rev-vdW-DF2 predicts that In2NP (#166) has a volume per atom of 17.2 Å3/atom. MACE-MPA-0 (machine-learned potential) gives PtPb4 (#125) a ΔHf of -0.14 eV atom⁻¹. HSE06@PBE gives LuBiAl2O6 (#123) a calculated Eg of 4.00 eV. DFT-PBE gives Fe5PtNi4 (#123) a density of states within about 0.2 eV of the Fermi energy of 0.630 states/eV per atom, a spin polarization near the Fermi level of -49.67 % and a largest on-site spin moment of 2.669 Bohr magnetons. DFT-r2SCAN gives GaBP2 (#156) a volume per atom of 15.8 Å3/atom. r2SCAN+rVV10 gives WReTe4 (#187) a density of states within about 0.2 eV of the Fermi energy of 0.474 states/eV per atom. r2SCAN+D4 predicts that EuTe (#225) (remark: doubtful) has a density of states within about 0.2 eV of the Fermi energy of 0.462 states/eV per atom and a spin polarization near the Fermi level of 86.92 %. DFT-r2SCAN gives Ti2IrPdSi4 (Pm) (+1.5% uniaxial strain along [010], other dimensions held) an average nearest-neighbor distance of 2.478 angstrom, a distance from iridium to the closest atom in its first coordination shell of 2.417 angstrom and a longest center-to-vertex distance in the Ir coordination polyhedron of 2.649 angstrom. RPBE gives Co2VSi (#225) a net magnetic moment μ of 0.74 μB/atom. PBE+U predicts that As2FeGaO6 (#146) (lattice fixed to that of Sb2FeGaO6) has a largest on-site spin moment of 4.158 Bohr magnetons. rev-vdW-DF2 predicts that skippenite (Bi2Se2Te) (R-3m) has a ρ of 7.593 g/cm³, an average nearest-neighbor distance of 2.969 angstrom, a lattice parameter a of 4.263 angstrom, a c of 29.33 angstrom and an avg. NN distance at the Bi site (6 neighbors) of 3.074 angstrom. As measured, it has a density of 7.94 g/cm³ (tetradymite structure, from X-ray cell) and a = 4.218, c = 29.24 Å (tetradymite type). DFT-PBEsol gives GaAl6P7 (#8) (biaxial ε∥ = -2%, (010) plane) a direction-averaged hole mass mh (harmonic mean) of 0.350 m_e, a total energy per atom referenced to zero strain of 9.044 meV/atom and an average of the two in-plane principal stresses (tension taken as positive) of -3.555 GPa. DFT-PBEsol predicts that TiRuO4 (#14) (shear strain of +1.12% between the [001] and [010] directions) has an average nearest-neighbor distance of 1.963 angstrom, a distance from titanium to the closest atom in its first coordination shell of 1.962 angstrom and a longest center-to-vertex distance in the Ti coordination polyhedron of 2.043 angstrom. MACE-MPA-0 (machine-learned potential) gives Co3Rh (#166) a ΔHf of 0.08 eV atom⁻¹. WC predicts that VW3 (#65) (biaxial ε∥ = +1%, (001) plane) has a calculated Eg of 0.00 eV. DFT-PBE predicts that half-Heusler YPtSb has a ρ of 9.306 g/cm³, an average nearest-neighbor distance of 2.865 angstrom, a lattice parameter a of 6.616 angstrom and an avg. NN distance at the Y site (4 neighbors) of 2.865 angstrom. Experimentally, it has a = 6.532 Å (powder).